DFT results

Formula, Symmetry, observed, Functional, Cell volume per atom [Å³ per atom]
Y5Sn3, P6_3/mcm, volume 28.03 Å³/atom (diffraction), r2SCAN meta-GGA, 28.6
MgB, R-3m, -, r2SCAN meta-GGA, 12.6
Na2CdTeS, P3m1, -, r2SCAN meta-GGA, 26.4
Lu2CoGe6, Amm2, -, r2SCAN meta-GGA, 18.3
Ca3PN, Pm-3m, volume 21.16 Å³/atom (diffraction), r2SCAN+rVV10, 20.6
Rb2SnO2, P2_12_12_1, volume 24.10 Å³/atom (diffraction), HSE06+D3, 22.8
KIrS2, R-3m, -, r2SCAN+rVV10, 19.6
LaAg10Zn2, Fmmm, -, r2SCAN meta-GGA, 18.5
CdZnSeS, R3m, -, r2SCAN meta-GGA, 24.0
BiMg2VO6, Cmcm, -, r2SCAN meta-GGA, 13.3
SrRhGe2, Cmcm, -, r2SCAN meta-GGA, 21.1
Bi3In3Se8, R-3m, -, r2SCAN+rVV10, 29.9
CuCrO4, P-1, -, r2SCAN+U, 12.5
Gd3InO6, R-3, -, r2SCAN meta-GGA, 15.1
In3Se2S2, Cm, -, r2SCAN+rVV10, 25.9
HoIn3, Pm-3m, volume 23.91 Å³/atom (diffraction), r2SCAN meta-GGA, 24.2
HfZrS6, Pm, -, r2SCAN+D4, 20.9
CdAu2O4, I4_1/amd, -, r2SCAN+U, 15.7
double perovskite Dy2NiRuO6, -, -, r2SCAN meta-GGA, 11.2
ScGaO3, Pna21, -, r2SCAN meta-GGA, 11.3
Sc4PSe3, Cmmm, -, r2SCAN meta-GGA, 20.0
TbMoO4Cl, C2/m, -, r2SCAN+rVV10, 17.2
ScHf3Zr2, P6mm, -, r2SCAN meta-GGA, 22.4
Li2FeScSi4O12, C2, -, r2SCAN+U, 10.8